Calculated properties

Task: estimate the DFT-PBE result for Rh.
Answer: density of states within about 0.2 eV of the Fermi level 1.355 states/eV per atom and mean Fermi velocity 5.913 10⁵ m/s

Task: estimate the DFT-r2SCAN result for FeCoNi2 in R-3m, No. 166 ((0001) in-plane biaxial strain of -0.5%).
Answer: density of states within about 0.2 eV of the Fermi level 0.883 states/eV per atom, mean Fermi velocity 3.594 10⁵ m/s, spin polarisation near the Fermi level -70.61 % and largest spin moment on one atom 2.768 μB

Q: What does DFT-r2SCAN give for NbMoS3Se in P3m1, No. 156?
A: The density of states within about 0.2 eV of the Fermi level is 0.443 states/eV per atom.

Task: estimate the rSCAN result for cubic ZrN (+1% axial strain in the [111] direction).
Answer: density of states within about 0.2 eV of the Fermi level 0.315 states/eV per atom and mean Fermi velocity 10.62 10⁵ m/s

Task: estimate the r2SCAN+SOC result for Au3Cu3Sn2 in P-6m2, No. 187 ((0001) in-plane biaxial strain of -1%).
Answer: density of states within about 0.2 eV of the Fermi level 0.254 states/eV per atom

Q: What does DFT-PBEsol give for AlB2-type ZrB2?
A: The density of states within about 0.2 eV of the Fermi level is 0.104 states/eV per atom, the Drude plasma energy (mean over directions) is 4.452 eV, the Drude plasma energy (in the basal plane) is 4.528 eV, the Drude plasma energy (along c) is 4.295 eV, the resistivity times mean free path, ρλ (mean over directions) is 22.80 10⁻¹⁶ Ω m² and the resistivity times mean free path, ρλ (in the basal plane) is 21.99 10⁻¹⁶ Ω m².

When NiO (Fm-3m) is measured, the ordered moment is 2 μB (rock salt, for Ni).
Q: What does revPBE give for rocksalt NiO (remark: not the ground state)?
A: The density of states within about 0.2 eV of the Fermi level is 0.353 states/eV per atom, the mean Fermi velocity is 2.707 10⁵ m/s, the spin polarisation near the Fermi level is 19.85 % and the largest spin moment on one atom is 1.568 μB.

Q: What does DFT-PBE give for In3NSb2 in I-4m2, No. 119?
A: The density of states within about 0.2 eV of the Fermi level is 0.332 states/eV per atom.

Task: estimate the RPBE result for VZrCN in P3m1, No. 156 (cell parameters taken from VNbCN).
Answer: density of states within about 0.2 eV of the Fermi level 0.758 states/eV per atom and mean Fermi velocity 2.469 10⁵ m/s

Q: What does DFT-r2SCAN give for Nb2CO in P-6m2?
A: The density of states within about 0.2 eV of the Fermi level is 0.100 states/eV per atom.

Task: estimate the DFT-PBEsol result for LuYZrTa in Pmm2, No. 25 ((001) in-plane biaxial strain of -2.25%).
Answer: density of states within about 0.2 eV of the Fermi level 1.095 states/eV per atom, mean Fermi velocity 2.479 10⁵ m/s, energy relative to the unstrained cell 11.54 meV/atom and mean in-plane stress, positive in tension -3.199 GPa

Task: estimate the DFT-r2SCAN result for Ni2TeO in P4/mmm (remark: not the ground state).
Answer: density of states within about 0.2 eV of the Fermi level 0.550 states/eV per atom, mean Fermi velocity 5.538 10⁵ m/s, spin polarisation near the Fermi level -0.14 % and largest spin moment on one atom 1.329 μB

Q: What does r2SCAN+rVV10 give for NbGeSiO6 in P2, No. 3?
A: The density of states within about 0.2 eV of the Fermi level is 0.240 states/eV per atom.

Q: What does DFT-PBE give for ZrTa2HfN4 in Cmmm, No. 65 (at 3 gigapascals)?
A: The density of states within about 0.2 eV of the Fermi level is 0.382 states/eV per atom.

When FeB (Pnma) is measured, the ordered moment is 1.1 μB (for Fe, 4 K, magnetisation).
Q: What does revTPSS give for B27 FeB?
A: The density of states within about 0.2 eV of the Fermi level is 0.786 states/eV per atom, the spin polarisation near the Fermi level is -57.82 % and the largest spin moment on one atom is 1.329 μB.

Task: estimate the DFT (LDA) result for TiMoSi4 in Amm2, No. 38.
Answer: density of states within about 0.2 eV of the Fermi level 0.574 states/eV per atom